Calculated properties

- CdCoCrFe (space group No. 216): DFT-PBEsol ΔH_f 0.51 eV atom⁻¹
- L12 AuPd₃: revPBE (remark: without LO-TO splitting) ω_max(Γ) 179 cm-1
- GaGe₂S₅Sc (space group No. 156), under 2 GPa pressure: rev-vdW-DF2 volume 19.2 Å³/atom
- Zn2CdHgS4 (space group P-42m): PET-OMat-S (machine-learned potential) lowest optical phonon frequency at Γ (imaginary shown as negative) 42.09 cm-1
- ordered In₀.₅Al₀.₅P₀.₅Sb₀.₅ (space group No. 115): TPSS volume 27.7 Å³/atom
- CoLu₃Mn₂Sn₆ (space group No. 65): DFT-PBE magnetic moment 0.48 μB per atom
- Al₄As₂NP (space group No. 82): DFT (r2SCAN) (remark: doubtful) harmonic average of the effective mass of holes over crystal directions 1.199 mₑ
- ordered AlP₀.₅As₀.₂₅Sb₀.₂₅ (space group No. 111), uniaxial strain ε = -3.6% along [110]: DFT-PBE average strain perpendicular to the loading direction 0.867 %
- ordered AlP₀.₆₂₅As₀.₃₇₅ (space group No. 6): DFT-PBE (remark: doubtful) average electron effective mass 0.35 mₑ
- AlFeNiRh (space group No. 47): DFT-PBEsol ΔH_f -0.38 eV atom⁻¹
- ZB AsGa: bond-order (force field) volume 22.7 Å³/atom [experiment: volume 22.59 Å³/atom (diffraction)]
- NbO₆SbSn₂ (space group No. 25): DFT (r2SCAN) calculated energy gap 0.00 eV
- Ge₂N₄Si (space group No. 9), biaxially strained by -1.5% in the (001) plane: DFT-PBEsol (remark: doubtful) harmonic average of the effective mass of holes over crystal directions 1.330 mₑ, energy difference ΔE with respect to the unstrained lattice 7.486 meV per atom
- Fe₂O₆SnSr (space group No. 123), under 1.5 GPa pressure: DFT (r2SCAN) density of states N(E) averaged over approximately E_F ± 0.2 eV 0.275 states/eV per atom, spin polarization P close to the Fermi level 8.54 %, largest atomic spin magnetic moment 3.189 μ_B
- Hg₃Tl (space group No. 221), in the unit cell of MgHg₃: DFT (r2SCAN) avg. NN distance r_NN 3.167 Å, average Tl-site bond length (12 nearest neighbors) 3.167 Å
- ordered Sc₀.₅In₀.₅N (space group No. 12), +2.25% shear, axes [100] and [010]: DFT-PBEsol energy difference ΔE with respect to the unstrained lattice 1.910 meV per atom, shear stress τ 2.281 GPa
- Au2PbPSb (space group Amm2), +4.5% biaxial strain in the (001) plane, other dimensions held: DFT-PBE density of states N(E) averaged over approximately E_F ± 0.2 eV 0.482 states/eV per atom, energy difference ΔE with respect to the unstrained lattice 35.33 meV per atom, ⟨σ_∥⟩ (tension positive) 4.092 GPa
- O₂SnZn (space group No. 160): MACE-MPA-0 (machine-learned potential) ΔH_f -1.27 eV atom⁻¹
- Bi₂STe₂ (space group No. 166), (0001) plane strained biaxially by +3.6%, remaining dimensions unchanged: PBEsol+D3(BJ) lowest optical phonon frequency at Γ (imaginary shown as negative) 39.71 cm-1
- AsNb₃P₂ (space group No. 8), ordered Cm structure with 25% unlike-atom pairs: DFT (r2SCAN) mass per unit volume 6.986 g cm⁻³, avg. NN distance r_NN 2.547 Å, a 12.03 Å, unit-cell parameter b 3.374 Å, c-axis lattice parameter 10.14 Å, β (conventional cell) 106.2 degrees
- Ge₃N₄ (space group No. 220), under 15 GPa pressure: DFT-PBEsol volume 10.5 Å³/atom
- CGePb₂ (space group No. 160): PET-MAD-S 1.6 (machine-learned potential) G_VRH 24.26 GPa, polycrystalline Young's modulus (Hill) 63.43 GPa, elastic stiffness constant C11 86.16 GPa, elastic stiffness constant C12 34.60 GPa, elastic stiffness constant C13 38.65 GPa, elastic stiffness constant C33 98.92 GPa
- MoAg (space group Cmmm), +2.4% uniaxial strain along [100]: DFT-PBEsol (remark: without LO-TO splitting) ω_max(Γ) 211 cm-1
- I₆PbRb₂Sn (space group No. 123): DFT-PBEsol mass per unit volume 4.405 g cm⁻³, avg. NN distance r_NN 3.335 Å, a 8.741 Å, c-axis lattice parameter 6.208 Å, average Rb-site bond length (12 nearest neighbors) 4.377 Å
- CuPt-ordered In2SbAs (space group R3m), +1.2% biaxial strain in the (0001) plane: DFT-PBEsol volume 31.9 Å³/atom
- WTiO4 (space group I-4m2), -1.5% biaxial strain in the (001) plane: PBEsol+U density of states N(E) averaged over approximately E_F ± 0.2 eV 0.257 states/eV per atom
- N₂OZr₂ (space group No. 11), biaxially strained by +3% in the (001) plane: DFT-PBE lowest optical phonon frequency at Γ (imaginary shown as negative) -52.37 cm-1
- In3GaTe4 (space group P3m1): DFT (LDA) (remark: doubtful: the gap is so narrow that the bands may be crossed or inverted) calculated direct gap E_g,dir 0.158 eV
- ordered Si₀.₆₂₅Ge₀.₃₇₅ (space group No. 215), biaxially strained by +2.4% in the (111) plane: DFT-PBE volume 22.4 Å³/atom
- purple plague (Al₂Au) (space group No. 225), uniaxial strain ε = -0.75% along [001]: PBEsol+SOC density of states N(E) averaged over approximately E_F ± 0.2 eV 0.293 states/eV per atom, mean carrier speed at the Fermi energy 10.29 10⁵ m/s
- CoFeSi₄ (space group No. 166): DFT-PBEsol (remark: doubtful: it includes the strain energy of another functional's geometry) ΔH_f -0.48 eV atom⁻¹
- ordered Hf₀.₂₅Zr₀.₅Ti₀.₂₅O₂ (space group No. 166): DFT (r2SCAN) average electron effective mass 2.53 mₑ